MACE-MPA-0 (machine-learned potential) run on monoclinic Ba5CaO6 [#12] finished: V/N = 20.5 Å^3/atom
HSE run on tetragonal Cu2TlAlS4 [#82] finished: V/N = 20.4 Å^3/atom
MACE-MPA-0 (machine-learned potential) run on hexagonal Sc4GaGeC2 [#187] finished: V/N = 16.9 Å^3/atom
DFT-LDA run on orthorhombic Cs4H3Br [#47] finished: V/N = 33.9 Å^3/atom
PBE0-1/3 run on Ga6PSb2As3 [P1] finished: V/N = 24.0 Å^3/atom
PET-OMat-S (machine-learned potential) run on monoclinic ScRh2Pt2In3 [#8] finished: V/N = 17.4 Å^3/atom
GGA-PBEsol run on La2Cu2AlGa5 [Amm2] finished: V/N = 18.7 Å^3/atom
DFT-LDA run on orthorhombic WSe3 [#63] finished: V/N = 23.8 Å^3/atom
r²SCAN run on orthorhombic Sr2Si3 [#63] finished: V/N = 24.6 Å^3/atom
MACE-MPA-0 (machine-learned potential) run on orthorhombic TaNbO5 [#26] finished: V/N = 17.6 Å^3/atom
HSE run on tetragonal CaZnTa2N2O4 [#121] finished: V/N = 11.7 Å^3/atom
HSE06+D3 run on Pd2PtNiS8 [C2/m] finished: V/N = 19.0 Å^3/atom
GGA-PBEsol run on orthorhombic SrHN [#63] finished: V/N = 14.6 Å^3/atom
r²SCAN run on orthorhombic Ba2Ag4SnGe3 [#38] finished: V/N = 24.0 Å^3/atom
HSE run on monoclinic K2OsBr6 [#12] finished: V/N = 32.6 Å^3/atom [experiment: K2OsBr6 (Fm-3m): volume = 30.35 Å³/atom (diffraction)]
GGA-PBEsol run on trigonal CsGeBiBr6 [#149] finished: V/N = 40.7 Å^3/atom
rVV10 run on monoclinic In4Ga2Te3Se3 [#8] finished: V/N = 32.0 Å^3/atom
SevenNet-0 (machine-learned potential) run on monoclinic Au7Cd2Ga2 [#12] finished: V/N = 19.5 Å^3/atom
BEEF-vdW run on orthorhombic BaMg [#51] finished: V/N = 41.3 Å^3/atom
r²SCAN run on tetragonal Nb4CrSi3 [#140] finished: V/N = 15.0 Å^3/atom
r²SCAN run on monoclinic FeCoNi10 [#12] finished: V/N = 10.6 Å^3/atom
GGA-PBEsol run on cubic ZrPtCuAl [#216] finished: V/N = 15.7 Å^3/atom
r²SCAN run on monoclinic Cu4GaFe3S8 [#5] (remark: not the ground state) finished: V/N = 18.3 Å^3/atom
r²SCAN run on monoclinic RuSnSe [#14] finished: V/N = 20.3 Å^3/atom